Calculated properties

Within rVV10, C4HgMgN4S4 (space group I-4) is found to have a computed band-gap energy of 2.43 eV. Within r2SCAN, the thallium manganese fluoride TlMnF6 (space group R-3) is found to have a lowest zone-center optical phonon frequency (negative if imaginary) of -671.5 cm⁻¹. Within mBEEF, Mg2N4SiSn (space group I-4) is found to have a directionally averaged hole effective mass (harmonic mean) of 1.119 m₀. CoGe2 (space group Fm-3m) was studied in r2SCAN, where its density ρ equals 7.719 g/cm^3, its mean nearest-neighbour distance equals 2.425 Å, its unit cell dimension a equals 5.601 Å and its mean distance d_avg of the 4 nearest atoms from the Ge site equals 2.425 Å. In experiments on CoGe2 (face-centered orthorhombic), the density is 7.5 g/cm³. SnTeS4 (space group P2/m) was studied in r2SCAN+rVV10, where its computed band-gap energy equals 0.86 eV. Within DD-RSH-CAM, hexagonal lanthanum oxide (uniaxial strain ∥ [11-20]: +1.5%) is found to have a computed smallest valence-to-conduction band gap at the same k-point of 6.623 eV. Measurements on La2O3 (C-form, Ia-3) find an optical gap of 5.6 eV (film, onset of strong absorption, UV absorption edge). Within LDA, the calcium rhodium arsenide CaRhAs (space group P-6m2) (remark: doubtful: it includes the strain energy of another functional's geometry) is found to have a heat of formation of -0.82 eV/atom. the Mg-Sc-Ag-Ni compound MgScAgNi (space group F-43m) was studied in SOGGA, where its lowest zone-center optical phonon frequency (negative if imaginary) equals 97.42 cm⁻¹. the Ta-Co-Al compound TaCoAl5 (space group P4/mmm) was studied in HSE06, where its heat of formation equals -0.27 eV/atom. Within r2SCAN, Li4AgAu3Se4 (space group C2/m) (remark: doubtful: it relaxed to a cell whose proportions differ from the given one's by over 8%) is found to have a directionally averaged hole effective mass (harmonic mean) of 0.501 m₀, a Voigt–Reuss–Hill shear modulus of 7.51 GPa, a polycrystalline Young's modulus (Hill) of 20.99 GPa, a Hill-averaged Poisson ratio of 0.397 and an isotropic aggregate VP of 2.585 km s⁻¹. BaHfN2O8 (space group C2/m) was studied in G0W0+BSE, where its binding energy of the first direct exciton equals 1.263 eV, its lowest bright exciton energy equals 5.218 eV and its refractive index at 589 nm including excitonic effects equals 1.793. S2Sn5Te3 (space group Cm) was studied in TPSS (remark: doubtful: the gap is so narrow that the bands may be inverted), where its CBM effective mass equals 0.16 m₀. the Ti-Ir-Bi compound Ti6IrBi (space group Pm-3) ((001) biaxial strain, ε = +1.5%) was studied in HSE06 (remark: without LO-TO splitting), where its highest optical phonon frequency at Γ equals 341 cm⁻¹. Li3NbS4 (space group P-43m) was studied in HSE06, where its computed smallest valence-to-conduction band gap at the same k-point equals 4.096 eV. Ta2O5 (space group Pmmn) (-3% uniaxial strain along [010]) was studied in r2SCAN, where its atomic volume equals 13.7 Å³/atom. Experimentally, unstrained Ta2O5 (Pmmm) has a volume of 12.73 Å³/atom (diffraction). the La-Ti-Pd-Zn compound LaTiPd2Zn (space group I-4m2) was studied in r2SCAN, where its density of states N(E) averaged over approximately EF ± 0.2 eV equals 1.134 states/eV per atom. CdSeTeZn (space group P3m1) ((0001) biaxial strain, ε = -1.5%) was studied in B3LYP, where its atomic volume equals 29.8 Å³/atom. CdHgSeTe (space group Pm) was studied in Stillinger-Weber (force field), where its atomic volume equals 30.8 Å³/atom. the tungsten niobium carbide WNbC2 (space group Pmm2) was studied in MACE-MPA-0 (machine-learned potential) (remark: without LO-TO splitting), where its highest optical phonon frequency at Γ equals 567 cm⁻¹. CdO (cadmium oxide) (space group Fm-3m) ((001) biaxial strain, ε = -1.2%) was studied in HISS, where its computed band-gap energy equals 1.82 eV. When unstrained CdO (Fm-3m) is measured, the optical gap is 2.5 eV. the palladium platinum sulfide Pd3PtS4 (space group Fmmm) was studied in r2SCAN, where its bulk modulus K equals 118 GPa. B4In2P3Sb3 (space group P3m1) was studied in PET-OMAD-S (machine-learned potential) (remark: without LO-TO splitting), where its highest optical phonon frequency at Γ equals 721 cm⁻¹. trigonal barium disilicide ((11-20) biaxial strain, ε∥ = -2.25%, ε⊥ = 0) was studied in r2SCAN (remark: doubtful), where its ρ × λ (directional average) equals 23.46 10⁻¹⁶ Ω m². As3Ga2In3Sb2 (space group Imm2) was studied in PBEsol, where its atomic volume equals 28.3 Å³/atom.